{"compound": "zinc-blende GaP", "space_group": "F-43m", "system": "(110) surface, 5.8 Å film", "method": "DFT (PBEsol)", "ionization potential (IP) [eV]": 5.43, "observed": "ionisation energy = 6.01 eV ((110) face)"}